Simulation summary

## B1 barium sulfide
DFT-LDA results
formation enthalpy: -2.19 eV per atom
lab value: formation enthalpy -440 kJ/mol (NaCl type (B1), 298 K)

## rock-salt lanthanum monoselenide (No. 225)
MS2 results
formation enthalpy: -2.09 eV per atom
lab value: formation enthalpy -398.5 kJ/mol (298.15 K, derived from measured atomisation enthalpy, Knudsen effusion mass spectrometry)

## L21 AlNi2Ta
revPBE results
formation enthalpy: -0.46 eV per atom

## C15 TaV2
BLYP results
formation enthalpy: -0.09 eV per atom

## spinel CdS4Tm2
optB86b-vdW results
formation enthalpy: -1.75 eV per atom

## A15 triniobium aluminide (No. 223)
BEEF-vdW results
formation enthalpy: -0.19 eV per atom
lab value: formation enthalpy -77 kJ/mol, or -0.2 eV/atom (powder, 298 K, Knudsen effusion vapour pressure)

## CaC2-type LuC2 (I4/mmm)
PET-OMat (a learned potential that was trained on PBE), at its own relaxed structure and not DFT's results
formation enthalpy: -0.20 eV per atom
lab value: formation enthalpy -117 kJ/mol (298 K)

## Ni2B (I4/mcm)
vdW-DF2 results
formation enthalpy: -0.09 eV per atom
lab value: formation enthalpy -63.8 kJ/mol (tetragonal, 298 K)

## rock-salt SrSe (Fm-3m)
r2SCAN meta-GGA results
formation enthalpy: -2.38 eV per atom
lab value: formation enthalpy -385.8 kJ/mol (298 K)

## stannite-type copper cadmium tin selenide
r2SCAN+D4 results
formation enthalpy: -0.44 eV per atom

## Cu2Sb-type dimanganese antimonide
MS2 results
formation enthalpy: -0.09 eV per atom
lab value: formation enthalpy -7.8 kcal/mol (298 K)

## L12 LaPd3 (No. 221)
BLYP results
formation enthalpy: -0.86 eV per atom

## calcium dialuminate (No. 15)
BEEF-vdW, with its ensemble's spread results
formation enthalpy: -3.10 eV per atom
lab value: formation enthalpy -3994 kJ/mol (298 K)

## Ba2Cu3NaS5 (No. 12)
PBE0 results
formation enthalpy: -1.20 eV per atom

## γ-copper(I) bromide (No. 216)
r2SCAN meta-GGA results
formation enthalpy: -0.33 eV per atom
lab value: formation enthalpy -105 kJ/mol (single crystal, 298.15 K)

## osmium tetroxide (No. 15)
PBE+D3 results
formation enthalpy: -1.02 eV per atom
lab value: formation enthalpy -394.1 kJ/mol, or -0.8169 eV/atom (yellow, 298 K)

## 6H-perovskite Ba3MgO9Sb2
HSE06 hybrid DFT results
formation enthalpy: -2.34 eV per atom

## BaS2Sn (No. 14)
optB88-vdW results
formation enthalpy: -1.47 eV per atom

## zircon terbium vanadate
B3LYP results
formation enthalpy: -3.35 eV per atom

## K4Ge(P2S6)2 (C2/c)
HSEsol results
formation enthalpy: -0.75 eV per atom

## cubic mercuric fluoride
rev-vdW-DF2 results
formation enthalpy: -1.46 eV per atom
lab value: formation enthalpy -422.6 kJ/mol (fluorite (C1), 298.15 K)

## Heusler Ni2NbGa (Fm-3m)
r2SCANh results
formation enthalpy: -0.38 eV per atom

## thallium arsenic selenide (No. 160)
LAK results
formation enthalpy: -0.44 eV per atom

## Cs2Cd3Te4 (Ibam)
HSE06, corrected for spin-orbit coupling results
formation enthalpy: -0.85 eV per atom